Calculated properties

CuTiGe (copper titanium germanide) (space group Pnma), (010) surface, d_slab = 7.6 Å by r2SCAN meta-GGA → average nearest-neighbor distance ⟨d_NN⟩ 2.443 Å, slab thickness between the outermost nuclei 6.052 Å, smallest interatomic separation 2.298 Å
Y2FeC2 (yttrium iron carbide) (space group C2/m), neutral missing yttrium atom (v_Y) (5-fold site), supercell size: 30 atoms by r²SCAN+rVV10 → DOS near E_F (about ±0.4 eV) 0.430 states/eV per atom, near-E_F spin polarization -2.51 %, total spin moment per cell 9.285 μ_B, highest spin moment of any atom 2.195 μ_B
V-Cu compound V3Cu2 (space group I4/mmm), zinc on the copper site (Zn_Cu), 1 out of 10 by DFT (PBEsol) → DOS near E_F (about ±0.4 eV) 0.753 states/eV per atom
KBiSe2 (potassium bismuth selenide) (space group R3m), (11-20) surface, d_slab = 4.2 Å by PBEsol+D3(BJ) → calculated minimum direct band gap 2.161 eV; vs experiment: bulk KBiSe2 (alloy, Fm-3m): band gap = 0.84 eV (diffuse reflectance)
K4RuN6O12 (space group R-3), neutral missing potassium atom (v_K) (site 1 of 2), supercell size: 46 atoms by r2SCAN meta-GGA → total spin moment per cell 1 μ_B, highest spin moment of any atom 0.265 μ_B
MgAg2InF7 (space group Imma), Hg substituting for In, 1 in 4 by MACE-MPA-0 (machine-learned potential) → ΔE_sub 4.2 eV
CeTiGe (cerium titanium germanide) (space group P4/nmm), (100) surface, d_slab = 6.0 Å by CHGNet 0.3.0 (machine-learned potential) → specific surface energy 1.1 J/m2
Ba2Mg6SiGe2 (space group Amm2) by HSE06 hybrid DFT (remark: doubtful: it includes the strain energy of another functional's geometry) → alloy formation enthalpy from the P-62m parent compounds Ba2Mg6Ge3 and Ba2Mg6Si3 0.013 meV atom⁻¹